Computed values

With PET-MAD-S 1.6 (machine-learned potential), we obtain for Cs$_2$MgGeS$_4$ [I-42m] a volume of 29.0 Å³/atom. With DFT-r2SCAN, we obtain for Al$_2$GeS [I-42d] (at p = 4 GPa) a volume of 20.7 Å³/atom. With DFT-r2SCAN, we obtain for TiNbO$_4$ [I-4m2] a volume of 12.4 Å³/atom. Calculations on FeC6Ge2N6 [P-3] with rev-vdW-DF2 (remark: doubtful: the cell's symmetry or starting geometry may have kept it from a lower structure) yield a volume of 16.0 Å³/atom. With PET-OMat-S (machine-learned potential), we obtain for MoCoNi$_2$Si$_5$ [Imm2] ((100) biaxial strain, ε = -2%) a volume of 13.4 Å³/atom. With r2SCAN+D3(BJ), we obtain for ScSiS3 [P-31m] a volume of 21.2 Å³/atom. Calculations on rutile-type WO$_2$ (at p = 3 GPa) with optB88-vdW yield a volume of 11.2 Å³/atom. In experiments on WO2 (P21/c) at ambient pressure, the volume is 11.09 Å³/atom (diffraction). With GFN1-xTB (tight binding), we obtain for InAl$_5$As$_3$P$_3$ [P3m1] (at p = 6 GPa) a volume of 20.7 Å³/atom. With DFT-r2SCAN, we obtain for Ru12Al2In [I4/m] a volume of 14.1 Å³/atom. With rSCAN, we obtain for Cr$_4$NiGaC$_2$ [P-6m2] a volume of 10.5 Å³/atom. Calculations on YBa2Ag3O6 [P4/mmm] with DFT-PBEsol yield a volume of 16.6 Å³/atom. Calculations on C$_6$H$_8$N$_2$O$_2$ [P2$_1$/c] with r2SCAN+rVV10 yield a volume of 8.3 Å³/atom. In the lab, it shows a volume of 9.31 Å³/atom (293 K, diffraction). With DFT-r2SCAN, we obtain for Fe$_3$As$_2$O$_8$ [P-1] ((001) biaxial strain, ε = -1%) a volume of 12.4 Å³/atom. Calculations on Ta$_5$Ru [Cmmm] with HISS+SOC yield a volume of 17.0 Å³/atom. With DFT-r2SCAN, we obtain for zinc-blende AlAs [F-43m] a volume of 22.9 Å³/atom. As measured, AlAs (F-43m) has a volume of 22.67 Å³/atom (diffraction). With DFT-PBEsol, we obtain for Hg$_3$Zn$_2$S$_5$ [R3m] a volume of 22.9 Å³/atom. With r2SCAN+D3(BJ), we obtain for CH$_7$N$_3$O$_3$ [P2$_1$/c] a volume of 8.1 Å³/atom. With DFT-PBEsol, we obtain for Ti$_4$Mo$_3$ [C2/m] ((100) biaxial strain, ε = -3%) a volume of 15.2 Å³/atom. Calculations on Ba$_6$Re$_2$N$_6$O [R-3] ((0001) biaxial strain, ε = -1.6%) with PET-OMat-S (machine-learned potential) yield a volume of 22.5 Å³/atom. Calculations on Se [C2/m] with DFT (LDA) yield a volume of 22.5 Å³/atom. When Se (P21/c) is measured, the volume is 29.25 Å³/atom (150 K, diffraction). Calculations on RbCo$_3$O$_6$ [C2/m] with DFT-PBEsol yield a volume of 13.3 Å³/atom. With r2SCAN+D3(BJ), we obtain for TaW$_2$S$_2$Se$_4$ [P3m1] (at p = 2 GPa) a volume of 19.8 Å³/atom. With SevenNet-0+D3(BJ) (machine-learned potential), we obtain for Ba4Mg4AsP3O2 [Amm2] (-3% biaxial strain in the (010) plane) a volume of 21.6 Å³/atom. With OFR2, we obtain for GeSe [P6$_3$/mmc] a volume of 21.8 Å³/atom. Measurements on GeSe (Pnma) find a volume of 22.57 Å³/atom (diffraction). With rev-vdW-DF2, we obtain for SiBi4Te7 [P-3m1] a volume of 33.0 Å³/atom. With DFT-PBEsol, we obtain for AuAgCl$_6$ [P312] a volume of 22.7 Å³/atom. With DFT-PBEsol, we obtain for CuRuNb$_2$ [P4/mmm] a volume of 15.0 Å³/atom. Calculations on plattnerite (PbO$_2$) ((110) biaxial strain, ε = +0.5%) with DFT (LDA) yield a volume of 13.9 Å³/atom. Experimentally, unstrained PbO2 (P42/mnm) has a volume of 13.87 Å³/atom (diffraction). Calculations on stannite Cu$_2$CdSnSe$_4$ with DFT-PBEsol yield a volume of 24.1 Å³/atom. In experiments on it, the volume is 24.26 Å³/atom (diffraction). Calculations on TiNb$_2$Cu [P4mm] with DFT-PBEsol yield a volume of 15.8 Å³/atom. Calculations on CdZnSeTe [R3m] with PBEsol+D3(BJ) yield a volume of 27.0 Å³/atom. With rVV10, we obtain for C$_{18}$H$_{12}$CuS$_{12}$ [P-1] ((010) biaxial strain, ε = +1.5%) a volume of 12.9 Å³/atom. Experimentally, unstrained C18H12CuS12 (P-1) has a volume of 12.90 Å³/atom (293 K, diffraction).